DFT results

When intermetallic IrCo3 (Imm2) (-1.6% biaxial strain in the (001) plane) is calculated with DFT (PBEsol), the magnetic moment is 1.2 μB per atom.
We ran OFR2 on quaternary Heusler MnFeCoGa (F-43m) (+0.75% biaxial strain in the (001) plane) (remark: doubtful) and found that its magnetic moment is 0.8 μB per atom. Experimentally, unstrained MnFeCoGa (F-43m) has a saturation moment per atom of 0.8025 μB (5 K, SQUID magnetometry).
We ran DFT (r2SCAN) on the molybdenum iridium oxide Mo2IrO6 (P-3m1) (remark: not the ground state) and found that its magnetic moment is 0.4 μB per atom.
We ran vdW-DF-cx on intermetallic MnFe2Ni (P4/mmm) (remark: doubtful) and found that its magnetic moment is 0.7 μB per atom.
When intermetallic Ir3Co4 (R3m) (+2% uniaxial strain along [1-100]) is calculated with DFT (PBEsol), the magnetic moment is 1.0 μB per atom.
When the barium nickel fluoride Ba2NiF6 (I4/mmm) is calculated with DFT (PBEsol), the magnetic moment is 0.2 μB per atom.
When intermetallic MnPtAl (P63/mmc) is calculated with DFT (PBEsol), the magnetic moment is 1.1 μB per atom.
When Cu4CoSn2S7 (C2) is calculated with DFT (r2SCAN) (remark: not the ground state), the magnetic moment is 0.2 μB per atom.